Simulation summary

| Compound | Symmetry | System | Method | Remark | E_form [eV per atom] | experimental value |
|---|---|---|---|---|---|---|
| ReSeS | - | sheet | DFT-PBEsol | doubtful: it includes the strain energy of another functional's geometry | -0.25 | - |
| tetragonal Cd5Ge3H | I4/mcm, no. 140 | - | DFT-PBE | - | 0.23 | - |
| cubic cesium cadmium bromide | - | - | DFT-PBEsol | - | -1.39 | CsCdBr3 (P63/mmc): formation enthalpy -743 kJ/mol (powder, 298.1 K, solution calorimetry) |
| In2GaAs3 | Cm | Cm order | PBEsol+D3(BJ) | - | -0.17 | - |
| Nb2Ta3C5 | R3m | - | AM05 | doubtful: it includes the strain energy of another functional's geometry | -0.03 | - |
| tetragonal MgGeSe2 | P4mm, no. 99 | - | r2SCAN+rVV10 | doubtful: it includes the strain energy of another functional's geometry | -0.44 | - |
| rhombohedral RuCo3Si8 | R-3m, no. 166 | - | DFT-r2SCAN | - | -0.38 | - |
| rhombohedral AlSn | R-3m, no. 166 | - | SevenNet-0 (machine-learned potential) | - | 0.14 | - |
| monoclinic SnGe2O6 | C2, no. 5 | P1 order with 33% unlike pairs | MACE-MPA-0 (machine-learned potential) | - | -1.69 | - |
| trigonal YAlN2 | P3m1, no. 156 | - | DFT-PBE | doubtful: it includes the strain energy of another functional's geometry | -1.20 | - |
| monoclinic W2PtNi | C2/m, no. 12 | - | MACE-MPA-0 (machine-learned potential) | - | 0.04 | - |
| orthorhombic Fe3Co4Pt5 | Pmmm, no. 47 | - | DFT-PBE | - | -0.15 | - |
| RuGa2 | Fddd | - | DFT-r2SCAN | - | -0.44 | formation enthalpy -123 kJ/mol (give or take 0.017, by direct synthesis calorimetry) |
| Er6Fe16Ge7 | Fm-3m | - | DFT-PBE | - | -0.28 | - |
| hexagonal WCrTe4 | P-6m2, no. 187 | - | DFT-PBE | doubtful: it includes the strain energy of another functional's geometry | -0.10 | - |
| tetragonal RuCo2NiSi8 | P4/mmm, no. 123 | - | MACE-MPA-0 (machine-learned potential) | - | -0.42 | - |
| tetragonal PbAl2TiO6 | P4/mmm, no. 123 | - | DFT-r2SCAN | - | -2.47 | - |
| cubic LaGa3 | Pm-3m, no. 221 | - | DFT-r2SCAN | - | -0.47 | - |
| KMgBiH6 | P3m1 | - | rSCAN | doubtful: it includes the strain energy of another functional's geometry | 0.09 | - |
| Ca3CrO4F | I4/mcm | - | PBE+U | - | -3.04 | - |
| orthorhombic In6P5As | C222, no. 21 | - | DFT (LDA) | doubtful: it includes the strain energy of another functional's geometry | -0.19 | - |
| trigonal CoIr3Ni2Si3 | P3m1, no. 156 | - | vdW-DF-C09 | doubtful: it includes the strain energy of another functional's geometry | -0.06 | - |
| cubic ZrPtGe | F-43m, no. 216 | - | DFT (LDA) | doubtful: it includes the strain energy of another functional's geometry | -1.02 | - |
| orthorhombic Eu3Co3Zn | Cmcm, no. 63 | - | PBE+U | - | 0.06 | - |